First-principles data

Q: What does r2SCAN+SOC give for BaZn2AgSi (barium zinc silver silicide) (I4mm) (same cell size and shape as BaMg2AgSi)?
A: The DOS near E_F (about ±0.2 eV) is 0.411 states/eV per atom.

Task: estimate the vdW-DF-cx result for Ga3PAs2 (I-4m2) (biaxially strained by +2.4% in the (001) plane).
Answer: strain energy 8.998 meV per atom and average in-plane stress (tensile positive) 2.569 GPa

Q: What does r2SCAN+D4 give for Cd2SiTe4 (I-42m) (remark: without LO-TO splitting)?
A: The ω_max(Γ) is 363 cm^-1.

Task: estimate the r2SCAN+D4 result for MgCd3Zn3S7 (magnesium cadmium zinc sulfide) (R3m).
Answer: atomic volume 22.2 Å³ per atom

Task: estimate the r2SCAN result for AlB2-type CrB2 (biaxially strained by +2.25% in the (11-20) plane) (remark: without LO-TO splitting).
Answer: ω_max(Γ) 888 cm^-1

Task: estimate the r2SCAN+D3(BJ) result for In2Al4N3As3 (P3m1).
Answer: atomic volume 17.7 Å³ per atom

Task: estimate the PET-OMat-S (machine-learned potential) result for wolframite-type InVO4 (at p = 3 GPa).
Answer: atomic volume 11.3 Å³ per atom
Measurements on InVO4 (Cmcm) at ambient pressure find a volume of 13.53 Å³/atom (diffraction).

Q: What does GW (G0W0 from r2SCAN) give for Mg2In3AlO8 (R-3m)?
A: The computed minimum direct band gap is 4.125 eV.

Q: What does PBEsol give for the Ba-La-Pd-Ga compound BaLaPd2Ga2 (P-3m1) (remark: without LO-TO splitting)?
A: The ω_max(Γ) is 175 cm^-1.

Task: estimate the rigid-ion Morse (force field) result for BaZnO2 (barium zinc oxide) (P3_121).
Answer: atomic volume 17.1 Å³ per atom
When BaZnO2 (P3121) is measured, the volume is 17.00 Å³/atom (diffraction).

Q: What does SevenNet-0 (machine-learned potential) give for Cr2AlB (chromium aluminum boride) (P6_3/mmc) (uniaxial strain ε = -0.8% along [11-20])?
A: The min. optical phonon freq. at Γ (imag. as negative) is 73.22 cm^-1.

Task: estimate the TM result for SrAuCuSi2 (strontium gold copper silicide) (I-4m2).
Answer: atomic volume 18.1 Å³ per atom

Task: estimate the r2SCAN result for hexagonal FeGe (uniaxial strain ε = -1.2% along [1-100]) (remark: without LO-TO splitting).
Answer: ω_max(Γ) 309 cm^-1
When unstrained FeGe (cubic B20, P213) is measured, the highest zone-centre phonon is 290 cm⁻¹ (single crystal, far-infrared reflectivity).

Q: What does MVS give for In2PSb (Pmc2_1)?
A: The conduction-band effective mass is 0.13 m_0.

Task: estimate the PBEsol result for SnSi3 (P-6m2).
Answer: DOS near E_F (about ±0.2 eV) 0.126 states/eV per atom, G_H 39.33 GPa, E_Hill 100.2 GPa, C11 124.1 GPa, C12 57.51 GPa and C13 33.14 GPa

Q: What does PBEsol give for AuAlSeS (P-1)?
A: The atomic volume is 20.1 Å³ per atom.

Q: What does PBEsol give for Nd2AuZnSi2 (neodymium gold zinc silicide) (P-6m2) (at p = 6 GPa)?
A: The cell length a is 4.219 Å, the c is 7.633 Å, the mass per unit volume is 8.569 g/cm3, the average nearest-neighbor distance is 2.652 Å, the distance from silicon to the closest atom in its first coordination shell is 2.436 Å and the first-shell Si bond distance (max.) is 2.436 Å.

Task: estimate the PBEsol result for In2GaAl2As5 (indium gallium aluminum arsenide) (Imm2).
Answer: conduction-band effective mass 0.04 m_0

Task: estimate the HISS result for Ga5NP4 (R3m).
Answer: atomic volume 18.1 Å³ per atom

Q: What does HSE06 give for PbNb2GaSb2 (P-4m2) (on the lattice of GeNb2GaSb2)?
A: The min. optical phonon freq. at Γ (imag. as negative) is 91.37 cm^-1.

Task: estimate the r2SCAN result for CoPdCu2N (P4/mmm) (-1.5% biaxial strain in the (001) plane).
Answer: net magnetic moment μ 0.37 μ_B/atom

Q: What does GW (G0W0 from r2SCAN) give for SnPtS3Te (Pm)?
A: The computed bandgap is 1.30 eV.

Task: estimate the PET-OMat-S (machine-learned potential) result for Ge2BiAsSe5 (Cm).
Answer: min. optical phonon freq. at Γ (imag. as negative) -65.76 cm^-1

Task: estimate the PBEsol result for Hf2VSi2Ge (Cmmm).
Answer: DOS near E_F (about ±0.2 eV) 0.734 states/eV per atom, G_H 40.70 GPa, E_Hill 111.1 GPa, ν_H 0.365, isotropic aggregate V_P 4.525 km/s and polycrystalline transverse sound velocity 2.084 km/s

Task: estimate the r2SCAN result for Cr3Si-type V3Pt (uniaxial strain ε = -0.75% along [110]).
Answer: mass per unit volume 10.59 g/cm3, average nearest-neighbor distance 2.456 Å, distance from vanadium to the closest atom in its first coordination shell 2.384 Å, first-shell V bond distance (max.) 2.938 Å and average transverse strain 0.237 %

Q: What does r2SCAN give for Ca2NF (R-3m)?
A: The G_H is 48.64 GPa, the E_Hill is 120.0 GPa, the C11 is 168.4 GPa, the C12 is 42.90 GPa and the C13 is 37.18 GPa.

Task: estimate the HSE12 result for NiIn2S4 (nickel indium sulfide) (C2/m).
Answer: highest spin magnetic moment among all atomic sites 1.611 μB

Task: estimate the DD-RSH-CAM result for NaLiIn2Se4 (I-4).
Answer: computed bandgap 3.10 eV

Task: estimate the PBEsol result for Cs2K3NaH4Cl2 (C2).
Answer: total (electronic + ionic) dielectric constant 6.2

Q: What does r2SCAN give for CsRbLa2O4 (cesium rubidium lanthanum oxide) (P-6m2) (remark: without LO-TO splitting)?
A: The ω_max(Γ) is 434 cm^-1.

Q: What does r2SCAN give for AgInSnTeSe3 (P1)?
A: The computed bandgap is 1.01 eV.

Task: estimate the HISS+SOC result for NbP2 (C2/m) (+1.2% uniaxial strain along [010]).
Answer: strain energy 2.300 meV per atom and uniaxial stress σ (positive in tension) 4.016 GPa